Cu9ScCa2 in C2/m, (100) surface, slab thickness = 4.1 Å; r2SCAN (remark: doubtful); density of states within about 0.2 eV of the Fermi level: 0.569 states/eV per atom
Ir4Sc5Mg in P4/mmm, (110) surface, slab thickness = 4.4 Å; r²SCAN+D3(BJ) (remark: doubtful); density of states within about 0.2 eV of the Fermi level: 0.652 states/eV per atom
MoCu in P4/mmm, (110) surface, 9.0 Å film; r2SCAN; density of states within about 0.2 eV of the Fermi level: 1.139 states/eV per atom
La3Pd2NiSn3 in P-62m, (10-10) surface, 6.6 Å film; r²SCAN+rVV10; density of states within about 0.2 eV of the Fermi level: 0.736 states/eV per atom
InPd2Mg3 in P4/mmm, (110) surface, slab thickness = 4.4 Å; PBEsol; density of states within about 0.2 eV of the Fermi level: 0.558 states/eV per atom
HfTaS2Se2 in C2/m, sheet, 2 layers; HSE06+D3(BJ); density of states within about 0.2 eV of the Fermi level: 0.332 states/eV per atom
Zn3La2Ba in P4/mmm, (110) surface, slab thickness = 10.7 Å; r²SCAN+SOC (remark: doubtful); density of states within about 0.2 eV of the Fermi level: 0.781 states/eV per atom
In4ScY2La in R-3m, (11-20) surface, slab thickness = 13.1 Å; vdW-DF3-opt1; density of states within about 0.2 eV of the Fermi level: 0.895 states/eV per atom
SnLaMg in P4/nmm, (100) surface, slab thickness = 9.2 Å; PBEsol; density of states within about 0.2 eV of the Fermi level: 0.899 states/eV per atom
PuSb in Fm-3m; OFR2; density of states within about 0.2 eV of the Fermi level: 2.454 states/eV per atom; mean Fermi velocity: 0.902 10⁵ m/s; spin polarisation near the Fermi level: 98.41 %; largest spin moment on one atom: 4.994 μB; vs measured: ordered moment 0.75 μB (single crystal, for Pu, neutron diffraction)
W3Ta in Immm, (010) surface, slab thickness = 4.5 Å; r2SCAN; density of states within about 0.2 eV of the Fermi level: 1.122 states/eV per atom
TiTaSi, (100) film, about 11 Å thick (on the ordered crystal's own axes), with Zr for the outermost Ti; PBEsol; density of states within about 0.2 eV of the Fermi level: 0.800 states/eV per atom
Mg2Rh, (110) film, about 11 Å thick, with Al for the outermost Mg; PBEsol; density of states within about 0.2 eV of the Fermi level: 0.601 states/eV per atom
MAX-phase V2CGe, (11-20) surface, slab thickness = 5.9 Å; r²SCAN+D3(BJ)-ATM; density of states within about 0.2 eV of the Fermi level: 0.713 states/eV per atom
Rh5NbZr6 in Immm, (001) surface, slab thickness = 13.7 Å; r²SCAN+SOC; density of states within about 0.2 eV of the Fermi level: 0.710 states/eV per atom
Nb11W in Immm, (001) surface, 4.9 Å film; PBEsol; density of states within about 0.2 eV of the Fermi level: 0.822 states/eV per atom
PtNiCu3 in Imm2; r²SCAN+rVV10; density of states within about 0.2 eV of the Fermi level: 0.622 states/eV per atom
W2Ca2N5 in C2/m, (001) surface, slab thickness = 17.1 Å; PBEsol; density of states within about 0.2 eV of the Fermi level: 0.290 states/eV per atom
ScCaSe2, (100)-cut slab, slab thickness ca. 8 Å, Miller indices {110} in the underlying cubic lattice, Ba substitution at the outermost Ca positions; PBEsol; density of states within about 0.2 eV of the Fermi level: 0.493 states/eV per atom
Zr3RhCo2Ga3 in P-62m; HSEsol; density of states within about 0.2 eV of the Fermi level: 0.438 states/eV per atom
RhLaMgSi2 in I-4m2, (100) surface, slab thickness = 8.2 Å; vdW-DF-cx; density of states within about 0.2 eV of the Fermi level: 0.635 states/eV per atom
LaRu2NiGa4 in R-3m, (10-10) surface, 4.8 Å film; PBEsol; density of states within about 0.2 eV of the Fermi level: 0.779 states/eV per atom
Heusler GaMnCo2, (110) surface, slab thickness = 8.0 Å; r2SCAN; density of states within about 0.2 eV of the Fermi level: 0.748 states/eV per atom; spin polarisation near the Fermi level: -30.44 %; largest spin moment on one atom: 3.574 μB
Sn2In4Au3 in I-4m2, (100) surface, slab thickness = 7.0 Å; HSEsol (remark: doubtful); density of states within about 0.2 eV of the Fermi level: 0.424 states/eV per atom
Cu2Pd3W in P4/mmm, (110) surface, slab thickness = 3.9 Å; PBEsol; density of states within about 0.2 eV of the Fermi level: 0.723 states/eV per atom
NiCo2Fe2 in I4mm, (110) surface, slab thickness = 5.2 Å; r2SCAN; density of states within about 0.2 eV of the Fermi level: 0.821 states/eV per atom; spin polarisation near the Fermi level: -58.91 %; largest spin moment on one atom: 3.233 μB
Ni5Pd2Pt2 in C2/m, (001) surface, slab thickness = 11.0 Å; AM05; density of states within about 0.2 eV of the Fermi level: 1.641 states/eV per atom; spin polarisation near the Fermi level: -71.02 %; largest spin moment on one atom: 0.798 μB
GaCuLaCa in F-43m, (110) surface, slab thickness = 5.1 Å; r2SCAN; density of states within about 0.2 eV of the Fermi level: 0.778 states/eV per atom
Fe6Ge2P in P-62m, (10-10) surface, slab thickness = 21.8 Å; PBEsol; density of states within about 0.2 eV of the Fermi level: 0.802 states/eV per atom; spin polarisation near the Fermi level: -68.20 %; largest spin moment on one atom: 2.471 μB
RhCoLa2O6 in R-3, (11-20) surface, slab thickness = 5.6 Å; PBEsol; density of states within about 0.2 eV of the Fermi level: 0.550 states/eV per atom; spin polarisation near the Fermi level: -45.33 %; largest spin moment on one atom: 1.511 μB
MgRuNiGa in F-43m, (110) surface, 6.3 Å film; HSE06; density of states within about 0.2 eV of the Fermi level: 0.514 states/eV per atom
AlAg5 in P-3m1; HSE06; density of states within about 0.2 eV of the Fermi level: 0.242 states/eV per atom